Simulation summary

Task: estimate the r2SCAN result for HfZrSiPd in Pm, #6 (keeping the HfZrSiGe lattice).
Answer: computed band gap E_g 0.00 eV

Measurements on unstrained GeBi4Te7 (layered, alternating Bi2Te3 quintuple and GeBi2Te4 septuple layers, PbBi4Te7 type, P-3m1) find a band gap of 0.17 eV (single crystal, 23 K, ARPES).
Q: What does HSE06 give for GeBi₄Te₇ in P3̄m1, #164 (under uniaxial strain of -1.5% in the [0001] direction)?
A: The computed band gap E_g is 0.64 eV.

Task: estimate the BLYP result for the scandium lanthanum indium oxide ScLa₂InO₆ in R3, #146.
Answer: computed band gap E_g 4.05 eV

Q: What does PBE0 give for Cs2PbSnBr6 in P4/mmm (+2.4% uniaxial strain along [100])?
A: The computed band gap E_g is 2.43 eV.